Calculated properties

We ran HSE06 on stannite copper cadmium germanium selenide (+1.6% uniaxial strain along [100]) and found that its calculated energy band gap is 0.84 eV. When unstrained Cu2CdGeSe4 (tetragonal stannite, I-42m) is measured, the band gap is 1.2 eV (single crystal, 300 K, optical absorption).
We ran r2SCAN on ScNb2B4 (Immm) and found that its unit-cell parameter a is 3.129 angstrom, its unit cell dimension b is 3.385 angstrom, its cell length c is 14.20 angstrom, its ρ_calc is 6.051 g/cm³ and its nearest-neighbor distance averaged over all atoms is 2.091 angstrom.
When PdCu3 (P63/mmc) is calculated with PBEsol, the density of states within about 0.2 eV of the Fermi energy is 0.349 states/eV per atom.
We ran PBEsol on La4Au2Zn3Ag3 (Fmm2) and found that its mean atomic volume is 22.6 Å3/atom.
When ordered Ga0.625In0.375N (P3m1) is calculated with r2SCAN+rVV10, the calculated smallest direct gap is 0.670 eV.
We ran SCAN+rVV10 on MgLu3O (Pm-3m) (+2% biaxial strain in the (111) plane) and found that its density of states within about 0.2 eV of the Fermi energy is 0.506 states/eV per atom, its strain energy is 7.433 meV per atom and its average in-plane normal stress (+ tensile, − compressive) is 3.535 GPa.
When sodium yttrium sulfide (R3m) is calculated with PBEsol, the lowest zone-center optical phonon frequency (negative if imaginary) is 105.1 cm-1, the κl,avg (300 K) is 4.225 W m⁻¹ K⁻¹, the phonon thermal conductivity perpendicular to the c-axis at 300 K is 5.385 W m⁻¹ K⁻¹, the c-axis component of the lattice thermal conductivity tensor at 300 K is 1.905 W m⁻¹ K⁻¹ and the lattice thermal conductivity (κxx + κyy + κzz)/3 at 300 K with one isotope per element is 4.235 W m⁻¹ K⁻¹.
We ran revTPSS on ScNiC2 (Amm2) (on the lattice of LaNiC2) and found that its calculated energy band gap is 0.00 eV.
We ran r2SCAN on calcium hexafluoroplumbate(IV) (R-3) (remark: without LO-TO splitting) and found that its highest phonon wavenumber at q = 0 (without LO–TO splitting) is 550 cm-1.
When Hf2GeC (P4/mmm) is calculated with PBEsol, the mean atomic volume is 15.8 Å3/atom.
We ran MACE-MPA-0 (machine-learned potential) on Ga2Al2B2Sb5P (C2) and found that its B0 is 67 GPa.
When Si2Se3O (C2) is calculated with PBEsol, the mean atomic volume is 23.2 Å3/atom.